Computed values

| Crystal | Symmetry | Case | Method | Result | experiment |
|---|---|---|---|---|---|
| vanadium molybdenum iron oxide V₆Mo₂FeO₁₈ | C2 | - | PBE+U | lattice parameter a 12.95 Å; b 5.807 Å; c lattice constant 11.25 Å; β (conventional cell) 117.6 ° | - |
| W2MoSi6 | C222 | +1% biaxial strain in the (010) plane | DFT-PBEsol | lattice parameter a 4.622 Å; b 7.895 Å; c lattice constant 6.659 Å; volumetric mass density 8.640 g/cc; avg. NN distance rNN 2.579 Å; shortest bond length from Mo to its first coordination sphere 2.588 Å | - |
| beta-Ga₂Se₃ | - | -1.5% biaxial strain in the (100) plane | DFT-PBE | lattice parameter a 6.833 Å; b 11.80 Å; c lattice constant 6.672 Å; volumetric mass density 4.892 g/cc; avg. NN distance rNN 2.418 Å; shortest bond length from Se to its first coordination sphere 2.375 Å | Ga2Se3 (Cc): a = 6.66 Å (diffraction structure determination, on the paper's own axes) |
| lanthanum lutetium aluminum oxide LaLuAl₂O₆ | I-42m | - | DFT-PBE | lattice parameter a 5.306 Å; c lattice constant 7.578 Å; volumetric mass density 7.221 g/cc; avg. NN distance rNN 2.007 Å; shortest bond length from O to its first coordination sphere 1.895 Å; longest center-to-vertex distance in the O coordination polyhedron 1.924 Å | - |
| ordered W₀.₅Mo₀.₅SSe | P-6m2 | +3% biaxial strain in the (0001) plane | PBE+D3(BJ) | lattice parameter a 3.310 Å; c lattice constant 12.29 Å; volumetric mass density 7.148 g/cc; avg. NN distance rNN 2.490 Å; shortest bond length from W to its first coordination sphere 2.541 Å; longest center-to-vertex distance in the W coordination polyhedron 2.541 Å | - |
| manganese iron telluride Mn₂FeTe₃ | R-3c | at 4 GPa | DFT-PBEsol | lattice parameter a 6.896 Å; c lattice constant 15.10 Å; volumetric mass density 8.791 g/cc; avg. NN distance rNN 2.562 Å; shortest bond length from Te to its first coordination sphere 2.615 Å; longest center-to-vertex distance in the Te coordination polyhedron 2.629 Å | - |
| copper iron molybdenum oxide Cu₂FeMo₂O₈ | P-1 | - | PBE+U | lattice parameter a 5.088 Å; b 5.695 Å; c lattice constant 6.025 Å | - |
| ordered In₀.₅Ga₀.₅Se | - | freestanding sheet | DFT-PBEsol | lattice parameter a 3.862 Å; avg. NN distance rNN 2.554 Å; vertical distance between the top and bottom atoms 5.095 Å | - |
| MnSiN₂ | Pna2₁ | +1% biaxial strain in the (010) plane | DFT-r2SCAN | lattice parameter a 5.289 Å; b 6.399 Å; c lattice constant 5.126 Å; volumetric mass density 4.252 g/cc; avg. NN distance rNN 1.833 Å; shortest bond length from N to its first coordination sphere 1.739 Å | MnSiN2 (Pna21): a = 5.248, b = 6.511, c = 5.07 Å (diffraction, on the paper's own axes); unstrained MnSiN2 (β-NaFeO2 type, Pna21): density = 4.22 g/cm³ (directly measured, not X-ray) |
| Lu₄Co₇Sn₆ intermetallic | Im-3m | - | DFT-PBE | lattice parameter a 8.452 Å | - |
| PtVGeSi | Pm | +3% biaxial strain in the (001) plane | DFT-PBEsol | lattice parameter a 5.885 Å; b 3.358 Å; c lattice constant 6.216 Å; volumetric mass density 9.374 g/cc; avg. NN distance rNN 2.485 Å; shortest bond length from Pt to its first coordination sphere 2.400 Å | - |
| cubic BaZrO3 | Pm-3m | +1% biaxial strain in the (111) plane | DFT-PBE | lattice parameter a 4.247 Å; volumetric mass density 5.998 g/cc; avg. NN distance rNN 2.296 Å; shortest bond length from O to its first coordination sphere 2.123 Å; longest center-to-vertex distance in the O coordination polyhedron 2.123 Å; relative change in the (111) interplanar spacing -0.703 % | unstrained BaZrO3 (cubic perovskite, Pm-3m): a = 4.191 Å (298 K, X-ray diffraction), density = 6.24 g/cm³ |
| ordered HfSnS₃.₅Se₀.₅ | Cm | +2% biaxial strain in the (001) plane | DFT-PBEsol | lattice parameter a 12.96 Å; b 7.396 Å; c lattice constant 7.290 Å; volumetric mass density 5.215 g/cc; avg. NN distance rNN 2.547 Å; shortest bond length from Se to its first coordination sphere 2.670 Å | - |
| ordered HgS₀.₂Se₀.₄Te₀.₄ | R3m | - | DFT-PBE | lattice parameter a 4.507 Å; c lattice constant 55.27 Å; volumetric mass density 7.418 g/cc; avg. NN distance rNN 2.712 Å | - |
| vanadium manganese oxide VMn₃O₈ | Pmmm | +1% biaxial strain in the (010) plane | DFT-PBE | lattice parameter a 2.890 Å; b 6.291 Å; c lattice constant 6.417 Å; volumetric mass density 4.893 g/cc; avg. NN distance rNN 1.906 Å; shortest bond length from O to its first coordination sphere 1.897 Å | - |
| ordered Ta₀.₇₅Nb₀.₂₅C | Cmmm | -1.5% uniaxial strain along [001] | DFT-PBE | lattice parameter a 6.374 Å; b 8.978 Å; c lattice constant 3.117 Å; volumetric mass density 12.73 g/cc; avg. NN distance rNN 2.227 Å; shortest bond length from Nb to its first coordination sphere 2.239 Å | - |
| Hf₅CN₄ | C2/m | - | DFT-PBE | lattice parameter a 10.69 Å; b 3.224 Å; c lattice constant 7.899 Å; volumetric mass density 13.46 g/cc; avg. NN distance rNN 2.254 Å; β (conventional cell) 119.5 ° | - |
| GeTi₃O₈ | Cmmm | - | DFT-PBEsol | lattice parameter a 6.434 Å; b 6.443 Å; c lattice constant 5.870 Å; volumetric mass density 4.698 g/cc; avg. NN distance rNN 1.921 Å | - |
| ordered Si₃.₅Ge₁.₅C₂ | R3m | at 6 GPa | rev-vdW-DF2 | lattice parameter a 2.999 Å; c lattice constant 73.33 Å; volumetric mass density 4.033 g/cc; avg. NN distance rNN 2.045 Å; shortest bond length from C to its first coordination sphere 1.839 Å; longest center-to-vertex distance in the C coordination polyhedron 1.900 Å | - |
| cobalt chloride CoCl₂ | - | freestanding sheet | DFT-PBE | lattice parameter a 3.551 Å; avg. NN distance rNN 2.441 Å; vertical distance between the top and bottom atoms 2.649 Å; shortest bond length from Co to its first coordination sphere 2.441 Å; longest center-to-vertex distance in the Co coordination polyhedron 2.441 Å | - |
| barium zirconium tin oxide Ba₂ZrSnO₆ | Fm-3m | at 6 GPa | DFT-r2SCAN | lattice parameter a 8.243 Å; volumetric mass density 6.886 g/cc; avg. NN distance rNN 2.224 Å; average nearest-neighbor distance at the 6-coordinate Zr site 2.072 Å | - |
| BN | F-43m | -1.5% biaxial strain in the (111) plane | DFT-PBEsol | lattice parameter a 3.574 Å; volumetric mass density 3.610 g/cc; avg. NN distance rNN 1.543 Å; shortest bond length from N to its first coordination sphere 1.543 Å; longest center-to-vertex distance in the N coordination polyhedron 1.563 Å; relative change in the (111) interplanar spacing 0.249 % | unstrained BN (cubic, F-43m): a = 3.616 Å (300 K), density = 3.48 g/cm³ (theoretical full density) |
| copper aluminum oxide CuAlO₂ | Pna2₁ | +3% biaxial strain in the (010) plane | DFT-PBEsol | lattice parameter a 5.366 Å; b 6.133 Å; c lattice constant 5.455 Å; volumetric mass density 4.533 g/cc; avg. NN distance rNN 1.831 Å; shortest bond length from Al to its first coordination sphere 1.781 Å | unstrained CuAlO2 (rhombohedral, R-3m): density = 5.104 g/cm³ (X-ray) |
| ordered Hf₀.₈Zr₀.₂N | R-3m | at 10 GPa | DFT-PBEsol | lattice parameter a 3.146 Å; c lattice constant 38.70 Å; volumetric mass density 13.15 g/cc; avg. NN distance rNN 2.218 Å; shortest bond length from N to its first coordination sphere 2.200 Å; longest center-to-vertex distance in the N coordination polyhedron 2.263 Å | - |